formula, space group, system, method, remark, result, observed
tetragonal La4Ru, I41/amd, (001) facet, r²SCAN, -, electron work function 2.57 eV, -
monoclinic FeNaNd2O6, Cm, -, r²SCAN+U, -, mean atomic volume 15.2 A^3/atom, -
tetragonal Nb4S4Si, I4/mcm, -, r²SCAN, -, formation energy per atom -1.07 eV atom⁻¹, -
Sr4Nd4Ga3AlO16, C2, -, r²SCAN, 4f levels left out, calculated band gap 4.07 eV, -
LiIn5Se8, Pmma, -, r²SCAN+rVV10, -, formation energy per atom -0.78 eV atom⁻¹, -
cubic Hf3Ni3Sb4, I-43d, -, HSE06, -, calculated band gap 0.78 eV, -
monoclinic Bi4Cl3NbO7, Cm, -, r²SCAN+D4, -, mean atomic volume 16.9 A^3/atom, -
hexagonal B16Mg7Tm, P6/mmm, -, r²SCAN, -, bulk modulus B 156 GPa, -
Ni24Ru3OsZn4, Cmmm, -, r²SCAN, -, calculated density 10.09 g/cm³; energy relative to competing phases 58 meV atom⁻¹; cohesive energy of the solid 4.52 eV atom⁻¹; DOS(EF) 0.80 per eV per atom, -
monoclinic Ba2Ca2H5RbS4Sr2, C2/m, -, HSE06, -, calculated band gap 3.50 eV, -
Cu7Se4, C2/m, -, "PET-MAD corrected by r²SCAN, by classical dynamics", -, activation energy for Cu diffusion in the perfect crystal from MD with a DFT-corrected potential 0.20 eV; logarithm of the copper tracer diffusion coefficient D* (or its upper limit) in the pristine crystal at 600 K -5.03 log₁₀ of cm²/s, -
La8Mg3AgSi8, P4/m, -, r²SCAN, -, magnetization M 0.00 μ_B/atom, -
Sr5Ce2O8, Cmcm, -, r²SCAN, the magnetic order is undecided, largest site-resolved magnetic moment 0.91 μB; saturation magnetisation μ_0M_s 0.09 T; energy gain of the FM state over the most stable alternative spin configuration 0.0 meV per magnetic atom, -
monoclinic TiO2 (titanium(IV) oxide), C2/m, -, HSE06, -, calculated band gap 3.81 eV, "TiO2 (anatase, I41/amd): band gap = 3.2 eV"
tetragonal Al7Cs2Ir9Sb2, P4/nmm, -, HSE06, -, calculated band gap 0.00 eV, -
cubic Bi4GaIn3, P-43m, -, r²SCAN+rVV10, -, calculated band gap 0.00 eV, -
triclinic Ag8CdGa7GdHg15S32, P1, -, r²SCAN, -, formation energy per atom -0.48 eV atom⁻¹, -
Sr2(AsO4)Cl, P21/c, -, r²SCAN, -, mean atomic volume 19.4 A^3/atom, -
tetragonal GeNi8Si12Zn3, I-4m2, -, r²SCAN, -, calculated density 5.61 g/cm³; energy relative to competing phases 18 meV atom⁻¹; cohesive energy of the solid 4.57 eV atom⁻¹; DOS(EF) 0.26 per eV per atom, -
Ruddlesden–Popper O7Sn2Sr3, Cmc21, -, r²SCAN, -, mean atomic volume 14.2 A^3/atom, O7Sn2Sr3 (Cmcm): volume = 14.12 Å³/atom (diffraction)
RbB5C, P31, -, r²SCAN+rVV10, -, formation energy per atom -0.11 eV atom⁻¹, -
tetragonal Ba2Fe2O6Sr, I4/mmm, -, r²SCAN+U, -, bulk modulus B 110 GPa, -
monoclinic Al28C20Si, C2/m, -, r²SCAN, -, formation energy per atom -0.18 eV atom⁻¹, -
Ta2O5, I4/mmm, (110) surface, r²SCAN, -, ionization potential 5.61 eV, -